Calculated properties

Compound & Symmetry & System & Functional & Remark & Computed band gap [eV] & observed \\
\hline
WTiO4 & I41md & +0.8% biaxial strain in the (001) plane & PBEsol+DMFT & - & 0.0 & - \\
PbSiO4 & F-43m & - & HSE06 & - & 3.0 & - \\
AgPd2La2 & Cmmm & -2% biaxial strain in the (001) plane & vdW-DF-cx & - & 0.0 & - \\
AgBi3S5 & C2/m & +3% biaxial strain in the (100) plane & PBEsol & - & 0.3 & unstrained AgBi3S5 (C2/m): band gap 0.6 eV (polycrystal, 295 K, diffuse reflectance absorption edge) \\
InCuMg2Se4 & P1 & Cm order with 54% unlike pairs & HSE06 & - & 0.7 & - \\
MnN2Se2 & P-3m1 & -1.5% biaxial strain in the (0001) plane & r²SCAN+rVV10 & - & 0.0 & - \\
SnTi4S7Se3 & P3m1 & on the lattice of Hf4SnS7Se3 & r²SCAN+D3(BJ) & - & 0.3 & - \\
Mg4SSe2Te & Pmm2 & at 2 GPa & HSE06@PBE & - & 2.8 & - \\
Nb2CuSb3 & P-4m2 & - & PBEsol & - & 0.0 & - \\
ordered Al0.75Ga0.25PS3Se & P1 & +1% biaxial strain in the (001) plane, other dimensions held & HSE06 & - & 3.2 & - \\
MgCd5S3Te3 & Cm & - & HSE06 & - & 1.6 & - \\
Sb4TeSe3Cl4 & P3m1 & -2.4% biaxial strain in the (0001) plane & LDA & - & 0.8 & - \\
Ni5Ge & Cmmm & - & optPBE-vdW & - & 0.0 & - \\
Mo4IrRhCu2 & P4/mmm & - & HSE06 & - & 0.0 & - \\
Tl2VSCl5 & I4mm & +2% biaxial strain in the (001) plane & HSE12 & - & 2.5 & - \\
Cu2FeGeSe4 & Pmn21 & - & mBEEF & not the ground state; doubtful: the gap is so narrow that the bands may be crossed or inverted & 0.1 & - \\